Nb4Mn in I4/m / r2SCAN+rVV10 / density of states within about 0.2 eV of the Fermi level 0.858 states/eV per atom
Ca2TaHfO6 in R3 / PBEsol / density of states within about 0.2 eV of the Fermi level 0.302 states/eV per atom
In2Ga3As2Bi3 in Imm2, +1.5% biaxial strain in the (001) plane, other dimensions held / r2SCAN / density of states within about 0.2 eV of the Fermi level 0.070 states/eV per atom / energy relative to the unstrained cell 4.235 meV/atom / mean in-plane stress, positive in tension 1.496 GPa
Hf3GaC in Pm-3m / MS-B86bl / density of states within about 0.2 eV of the Fermi level 0.463 states/eV per atom
TaRh2Al5 in Cm / r2SCAN / density of states within about 0.2 eV of the Fermi level 0.306 states/eV per atom
Sc4Bi3Se in Cmmm, at 1.5 GPa / r2SCAN / density of states within about 0.2 eV of the Fermi level 0.354 states/eV per atom
RuSb in Pnma / HSE06 / density of states within about 0.2 eV of the Fermi level 0.604 states/eV per atom
AgCu3S2 in R-3m / PBEsol / density of states within about 0.2 eV of the Fermi level 0.101 states/eV per atom
ZrNb2WC4 in R3m / PBEsol / density of states within about 0.2 eV of the Fermi level 0.318 states/eV per atom / shear modulus (Hill average) 211.9 GPa / Young's modulus (Hill average) 519.3 GPa / elastic constant C11 583.7 GPa / elastic constant C12 160.7 GPa / elastic constant C13 200.0 GPa
MnCo3 in P63/mmc, -1% biaxial strain in the (0001) plane / PBEsol / density of states within about 0.2 eV of the Fermi level 1.552 states/eV per atom / largest spin moment on one atom 0.501 μB / energy relative to the unstrained cell 3.593 meV/atom / mean in-plane stress, positive in tension -6.396 GPa [observed: unstrained Co0.75Mn0.25 (alloy, Fm-3m): ordered moment 0.6 μB (for Co, average moment)]
In2AlSe4 in I-4 / PBEsol+SOC / density of states within about 0.2 eV of the Fermi level 0.329 states/eV per atom
Ag9Cu in Pmmm / MGGAC (remark: doubtful: the k-mesh, or the interpolation on it, may be too coarse) / density of states within about 0.2 eV of the Fermi level 0.245 states/eV per atom
YMnCuP2 in I-4m2 / WC (remark: not the ground state) / density of states within about 0.2 eV of the Fermi level 0.570 states/eV per atom / spin polarisation near the Fermi level -33.80 % / largest spin moment on one atom 1.550 μB / magnetocrystalline anisotropy (positive for an easy axis) -0.007 meV/atom / magnetocrystalline anisotropy per volume (positive for an easy axis) -0.083 MJ/m³ / orbital moment of the most magnetic element 0.042 μB
V2Cu in Fmmm, +2.4% biaxial strain in the (001) plane / TPSS (remark: doubtful: the k-mesh, or the interpolation on it, may be too coarse) / density of states within about 0.2 eV of the Fermi level 0.899 states/eV per atom
IrNiCoCu in P3m1 / PBEsol / density of states within about 0.2 eV of the Fermi level 1.056 states/eV per atom / mean Fermi velocity 2.841 10⁵ m/s / spin polarisation near the Fermi level -32.80 % / largest spin moment on one atom 1.802 μB
Ti5WMn4 in P4/mmm / LDA / density of states within about 0.2 eV of the Fermi level 1.159 states/eV per atom
LuSe in P63/mmc, on the lattice of LuTe / BEEF-vdW / density of states within about 0.2 eV of the Fermi level 0.429 states/eV per atom
Ag9Pt in Pmmm / rev-vdW-DF2 (remark: doubtful: the k-mesh, or the interpolation on it, may be too coarse) / density of states within about 0.2 eV of the Fermi level 0.316 states/eV per atom
Hf5Al2N3 in R-3m / PBEsol / density of states within about 0.2 eV of the Fermi level 0.341 states/eV per atom
Co3Cu in P-6m2 / LDA / density of states within about 0.2 eV of the Fermi level 0.998 states/eV per atom / mean Fermi velocity 2.733 10⁵ m/s / spin polarisation near the Fermi level -60.56 % / largest spin moment on one atom 1.555 μB
MnFeZn2 in I4/mmm, at 3 GPa / HSE06 / density of states within about 0.2 eV of the Fermi level 0.285 states/eV per atom / spin polarisation near the Fermi level -17.75 % / largest spin moment on one atom 4.087 μB
Pt3Si in C2/m, -3% biaxial strain in the (100) plane, other dimensions held / HSE06 / density of states within about 0.2 eV of the Fermi level 0.130 states/eV per atom / energy relative to the unstrained cell 48.78 meV/atom / mean in-plane stress, positive in tension -19.30 GPa
Y2Cr2C3 in C2/m, -1% biaxial strain in the (001) plane / LDA / density of states within about 0.2 eV of the Fermi level 0.652 states/eV per atom
FeSnSi2 in Cmcm / r2SCAN / density of states within about 0.2 eV of the Fermi level 0.393 states/eV per atom